DFT results

tetragonal ordered Cs<sub>0.5</sub>Rb<sub>0.5</sub>AuH<sub>3</sub> [I-4m2, tetragonal] by r2SCAN (remark: doubtful) => effective mass of electrons 0.46 m0
tetragonal PdAuIn<sub>2</sub> [P4/mmm, tetragonal], under an applied pressure of 10 GPa by HSE12 => average DOS within approximately ±0.2 eV of the Fermi level 0.196 states/eV per atom, mean carrier speed at the Fermi energy 13.05 10⁵ m/s
Mg2In2IBr3Cl2 [Fmmm] by PBEsol => ⟨ε<sub>∞</sub>⟩ 4.910, orientationally averaged refractive index in the long-wavelength limit 2.216
tetragonal Ag<sub>3</sub>Al [I4/mmm, tetragonal] by r2SCAN => resistivity–mean free path product in the basal plane 8.309 10⁻¹⁶ Ω m², product of resistivity and electron mean free path along the c direction 8.847 10⁻¹⁶ Ω m²
hexagonal CeHI<sub>2</sub> [P6<sub>3</sub>/mmc, hexagonal] by HSE06+D3(BJ) (remark: doubtful: it includes the strain energy of another functional's geometry) => E<sub>f</sub> -1.8 eV per atom
tetragonal Ba<sub>2</sub>ZrGeO<sub>6</sub> [P4/mmm, tetragonal], fixed Ba<sub>2</sub>ZrSnO<sub>6</sub> cell by r2SCAN => calculated minimum direct band gap 2.005 eV
orthorhombic BaO<sub>3</sub> [Aea2, orthorhombic] by r2SCAN+D3(BJ) => E<sub>f</sub> -1.5 eV per atom
tetragonal Cs<sub>2</sub>MgPbS<sub>4</sub> [I-42m, tetragonal] by PBEsol+D3 => bulk modulus K 26 GPa
monoclinic La<sub>2</sub>GaCu<sub>3</sub>O<sub>6</sub> [C2/m, monoclinic] by vdW-DF-cx => calculated bandgap 2.1 eV
ZrTaAlC [P-3m1] by LDA => calculated bandgap 0.0 eV
orthorhombic ordered AlP<sub>0.25</sub>As<sub>0.75</sub> [Pmm2, orthorhombic] by rSCAN => effective mass of electrons 0.31 m0
trigonal BaInAlGe<sub>2</sub> [P3m1, trigonal] by PBEsol => average DOS within approximately ±0.2 eV of the Fermi level 0.137 states/eV per atom
tetragonal ruthenium tetroxide [I-42m, tetragonal] by vdW-DF-C09 => average volume per atom 15 Å^3/atom
Sr2Ag3In [Cm] by r2SCAN+D3(BJ) => average DOS within approximately ±0.2 eV of the Fermi level 0.564 states/eV per atom
cubic HfFe<sub>4</sub>Pd [F-43m, cubic], shear strain of +6.75% between the [110] and [001] directions by r2SCAN => softest optical mode frequency at q = 0 (negative if unstable) 109.0 cm^-1
tetragonal Ag<sub>2</sub>CdGeS<sub>4</sub> [I-42m, tetragonal] by LDA => E<sub>f</sub> -0.4 eV per atom
triclinic ordered BaSn<sub>0.25</sub>Ge<sub>0.75</sub>O<sub>3</sub> [P1, triclinic] by r2SCAN => average distance between Sn and its 4 nearest neighbours 1.979 Å
AgNi3AuSn [R3m] by PET-OMat-S (machine-learned potential) => bulk modulus K 110 GPa
zinc-blende aluminum arsenide [F-43m, cubic], uniaxial [110] strain of +3% by CHGNet 0.3.0 (machine-learned potential) => strain energy E<sub>s</sub> 1.235 meV/atom, stress along the uniaxial loading direction (positive for tension) 0.567 GPa
cubic lithium hexafluorotantalate [Fm-3m, cubic] by HSE06 => E<sub>f</sub> -3.4 eV per atom
tetragonal ordered LaRuGe<sub>0.5</sub>Si<sub>0.5</sub> [P4mm, tetragonal], under an applied pressure of 2 GPa by PBEsol => average DOS within approximately ±0.2 eV of the Fermi level 0.754 states/eV per atom
rhombohedral rubidium hydride [R3m, rhombohedral] by BLYP => average volume per atom 29 Å^3/atom [experimental value: RbH (Fm-3m): volume 27.35 Å³/atom (298 K, diffraction)]
monoclinic CuNbO<sub>3</sub> [C2/m, monoclinic], +2.4% equibiaxial strain in (001) by r2SCAN+D3(BJ) => calculated bandgap 1.1 eV [experimental value: unstrained CuNbO3 (C2/m): band gap 2.0 eV]
PtNiSi4 [R-3m] by r2SCAN => average volume per atom 15 Å^3/atom